compound & space group & system & theory & remark & result & measured \\
\hline
Mg2GdCd5 & Cmcm & - & PBE+U & - & heat of formation -0.15 eV/atom & - \\
TiO2 & Pnma & - & SevenNet-0 (machine-learned potential) & - & volume per atom 17.1 Å³ per atom & TiO2 (P42/mnm): volume 10.38 Å³/atom (diffraction) \\
rhombohedral Ga$_{4}$AlP$_{2}$As$_{3}$ & R3m, no. 160 & (0001) biaxial strain, ε = -1% & PET-OMAD-S (machine-learned potential) & - & volume per atom 21.4 Å³ per atom & - \\
tetragonal zinc tin diarsenide & P$\bar{4}$m2, no. 115 & - & PBE0 & - & calculated lowest direct band-gap energy E$_{dir}$ 0.966 eV & ZnSnAs2 (I-42d): band gap 0.59 eV (single crystal) \\
trigonal Cu$_{2}$ZnSiO$_{4}$ & P$\bar{3}$m1, no. 164 & - & SevenNet-l3i5 (machine-learned potential) & - & volume per atom 10.9 Å³ per atom & - \\
trigonal PbSiGe$_{2}$ & P3m1, no. 156 & in the SnSiGe$_{2}$ lattice & DFT (PBE) & - & electronic density of states at the Fermi level N(E$_{F}$) 0.216 states/eV per atom; Fermi velocity averaged over the Fermi surface 3.902 10⁵ m/s & - \\
orthorhombic Cu$_{6}$STe$_{5}$ & Pmm2, no. 25 & (001) biaxial strain, ε = +0.5% & r2SCAN meta-GGA & doubtful: it includes the strain energy of another functional's geometry & strain energy -0.717 meV/atom & - \\
tetragonal Ni$_{2}$GeSi$_{2}$ & I4/mmm, no. 139 & - & DFT (PBEsol) & - & cell parameter a 3.717 Å; c-axis length 9.930 Å; mass per unit volume 5.960 g cm⁻³; mean nearest-neighbor separation 2.397 Å & - \\
trigonal ScGe$_{2}$SbSe$_{5}$ & P3m1, no. 156 & - & HSE06 hybrid DFT & - & calculated VBM–CBM gap 0.95 eV & - \\
monoclinic MnFe$_{5}$Co & Cm, no. 8 & - & MEAM (force field) & - & lowest optical-branch frequency at the BZ center (negative for an imaginary mode) 134.6 cm⁻¹ & - \\
Si2GeO6 & C2 & - & GLLB-SC & doubtful & harmonic mean of the directional hole effective masses 4.064 m_e & - \\
cubic Ru$_{2}$FePb & Fm$\bar{3}$m, no. 225 & - & DFT (PBEsol) & - & mass per unit volume 12.70 g cm⁻³; mean nearest-neighbor separation 2.703 Å; cell parameter a 6.243 Å; avg. NN distance at the Pb site (8 neighbors) 2.703 Å & - \\
tetragonal CdZn$_{4}$Se$_{5}$ & I$\bar{4}$m2, no. 119 & (100) biaxial strain, ε = -1% & DFT (PBEsol) & - & harmonic mean of the directional hole effective masses 0.208 m_e; strain energy 1.808 meV/atom; mean in-plane normal stress in the tension-positive convention -1.122 GPa & - \\
trigonal In$_{3}$NPAs & P3m1, no. 156 & - & revPBE & doubtful: it includes the strain energy of another functional's geometry & heat of formation 0.07 eV/atom & - \\
rhombohedral GeSi$_{2}$N$_{4}$ & R3m, no. 160 & uniaxial strain ∥ [1$\bar{1}$00]: +1.2% & DFT (PBE) & - & average lateral strain -0.206 % & - \\
AlSb & F-43m & - & BLYP & without LO-TO splitting & maximum zone-center phonon frequency (no LO-TO splitting) 290 cm⁻¹ & highest zone-centre phonon 319 cm⁻¹ (infrared reststrahlen reflectivity) \\